Computed values

| crystal | symmetry | case | functional | remark | result | lab value |
|---|---|---|---|---|---|---|
| Na2MgSe2 | Ibam | P substituting for Se, 1 in 12 | DFT (PBEsol) | - | theoretical widest gap near the Fermi level 1.430 eV; theoretical gap between filled and empty levels 0.209 eV | - |
| Ba4Ti2PtO10 | Cmce | - | PBE0 | - | theoretical widest gap near the Fermi level 4.479 eV; theoretical gap between filled and empty levels 4.479 eV | - |
| zinc-blende aluminum arsenide | F-43m | Be_{Al} center, on 1 of 16 sublattice sites | r2SCAN+D3(BJ) | - | theoretical widest gap near the Fermi level 1.762 eV; theoretical gap between filled and empty levels 0.000 eV | undoped AlAs (F-43m): band gap 2.16 eV (298 K) |
| Ge2SSe3 | C2 | Se_{i} (q = 0) center, 48-atom simulation cell | DFT (PBEsol) | - | theoretical widest gap near the Fermi level 1.661 eV; theoretical gap between filled and empty levels 1.661 eV | - |
| Pb5S4Se | C2/m | - | HSE06@PBE | - | theoretical widest gap near the Fermi level 0.579 eV; theoretical gap between filled and empty levels 0.579 eV | - |
| Mg4HfTiO8 | C2/m | - | DFT (PBEsol) | - | theoretical widest gap near the Fermi level 3.007 eV; theoretical gap between filled and empty levels 3.007 eV | - |
| Mg4GeSiO8 | P3m1 | - | PBE+D3 | - | theoretical widest gap near the Fermi level 3.767 eV; theoretical gap between filled and empty levels 3.767 eV | - |
| MoSSe | P-6m2 | As_{Se} center (site 1 of 2), on 1 of 12 sublattice sites | PBE0 | doubtful: the k-mesh, or the interpolation on it, may be too coarse | theoretical widest gap near the Fermi level 0.286 eV | MoSSe (P3m1): band gap 1.96 eV (film, 1 layer, 13 K, scanning tunnelling spectroscopy) |
| rhombohedral cesium germanium bromide | - | - | DFT-LDA | - | theoretical widest gap near the Fermi level 0.509 eV; theoretical gap between filled and empty levels 0.509 eV | - |
| WSSe | P-6m2 | Cl_{S} center, on 1 of 8 sublattice sites | DFT-LDA | - | theoretical widest gap near the Fermi level 0.516 eV; theoretical gap between filled and empty levels 0.000 eV | WSSe (P3m1): optical gap 1.89 eV (film, 1 layer, 4 K, reflectance contrast and photoluminescence) |
| potassium niobate | Pm | V_{Nb} (q = 0) center, 30-atom simulation cell | RPBE | - | theoretical widest gap near the Fermi level 1.919 eV; theoretical gap between filled and empty levels 0.050 eV | - |
| KLiTe | P4/nmm | neutral Te vacancy, under +1.5% of biaxial strain in the (001) plane, 24-atom cell | HSE06 hybrid DFT | - | theoretical widest gap near the Fermi level 1.746 eV; theoretical gap between filled and empty levels 1.197 eV | - |
| monoclinic ZrO2 | P21/c | neutral O vacancy (4-fold site), 24-atom cell | PBE0@PBE | - | theoretical widest gap near the Fermi level 3.200 eV; theoretical gap between filled and empty levels 2.676 eV | undoped ZrO2 (monoclinic, P21/c): band gap 5.83 eV (direct) |
| bismuth oxyselenide | I4/mmm | I_{Se} center, on 1 of 5 sublattice sites | r2SCAN+D3(BJ) | - | theoretical widest gap near the Fermi level 1.008 eV; theoretical gap between filled and empty levels 0.000 eV | - |
| Ba4In2S5Te2 | P4/mbm | - | LAK | - | theoretical widest gap near the Fermi level 2.632 eV; theoretical gap between filled and empty levels 2.632 eV | - |
| K4ZnP2 | R-3m | Si_{P} center, on 1 of 8 sublattice sites | HSE06 hybrid DFT | doubtful | theoretical widest gap near the Fermi level 0.769 eV; net spin moment of the cell 1 μB | - |
| yttrium niobate | P2/c | Lu_{Y} center, on 1 of 4 sublattice sites | r2SCAN meta-GGA | - | theoretical widest gap near the Fermi level 3.813 eV; theoretical gap between filled and empty levels 3.813 eV | undoped YNbO4 (monoclinic fergusonite, C2/c): band gap 4.56 eV (powder, 300 K, diffuse reflectance) |
| SnGe3O8 | Cmmm | - | r2SCANh | - | theoretical widest gap near the Fermi level 2.799 eV; theoretical gap between filled and empty levels 2.799 eV | - |
| demicheleite-(Br) (bismuth sulfobromide) | - | Sn_{Bi} center, on 1 of 8 sublattice sites | HSE06@PBE | - | theoretical widest gap near the Fermi level 1.295 eV; theoretical gap between filled and empty levels 0.609 eV; net spin moment of the cell 0.998 μB; largest spin moment on one atom 0.187 μB | undoped BiSBr (SbSI type, Pnma): band gap 1.88 eV |
| Al3PAs2 | Imm2 | V_{As} (q = 0) center, 30-atom simulation cell | HSE06 hybrid DFT | - | theoretical widest gap near the Fermi level 0.938 eV; theoretical gap between filled and empty levels 0.414 eV; net spin moment of the cell 1 μB; largest spin moment on one atom 0.064 μB | - |
| SnGeSi2O8 | Cmm2 | V_{O} (q = 0) center (next to 1 Ge and 2 Si), 24-atom simulation cell | DFT (PBEsol) | - | theoretical widest gap near the Fermi level 2.124 eV; theoretical gap between filled and empty levels 2.124 eV | - |
| InAl3O6 | R3 | - | PBE+rVV10L | - | theoretical widest gap near the Fermi level 3.755 eV; theoretical gap between filled and empty levels 3.755 eV | - |
| TiSi3O8 | P2/m | V_{Si} (q = 0) center (site 1 of 2), 48-atom simulation cell | r2SCAN meta-GGA | doubtful: the moment doesn't fit the electron count, so bands are partly filled on this k-mesh | theoretical widest gap near the Fermi level 1.077 eV; theoretical gap between filled and empty levels 0.000 eV | - |
| Na3BP2 | P2_1/c | - | MS2 | - | theoretical widest gap near the Fermi level 2.236 eV; theoretical gap between filled and empty levels 2.236 eV | - |